First-principles data

According to LMBJ, Li2YScS4 (space group P2/m) (remark: doubtful) has a conduction-band effective mass of 0.63 mₑ.
According to DFT-HSE06, CaSrSc4O8 (space group P-31m) has a D_calc of 3.151 g/cm^3, an avg. NN distance r_NN of 2.062 Å, an a-axis length of 5.746 Å, a c-axis length of 8.027 Å and an average distance from the Ca site to its 12 nearest neighbors of 3.153 Å.
According to r2SCAN+D3(BJ), C10H12Sb2O4 (space group P-1, no. 2) has an average volume per atom of 12 Å³/atom.
According to DFT-PBEsol, Ta3B4 (space group Immm, no. 71) (uniaxial [001] strain of -1.5%) has an average volume per atom of 10 Å³/atom. In the lab, unstrained Ta3B4 (Immm) shows a volume of 10.30 Å³/atom (diffraction).
According to DFT-HSE06, Ni2PdIn4 (space group R-3m, no. 166) has a density of states N(E) averaged over approximately E_F ± 0.2 eV of 0.384 states/eV per atom.
According to DFT-r2SCAN, Cs2CdClI3 (space group Immm, no. 71) has a conduction-band effective mass of 0.46 mₑ.
At the PET-OMAD-S (machine-learned potential) level, AlSc2CSn (space group P4/mmm, no. 123) shows a formation energy from the elements of -0.6 eV/atom.
According to DFT-HSE06, Co6PtGe4 (space group P3m1, no. 156) (+1.5% (0001) biaxial strain) (remark: doubtful: this method may have relaxed the cell to another structure than the given one) has a net spin moment of 0.8 μB per atom.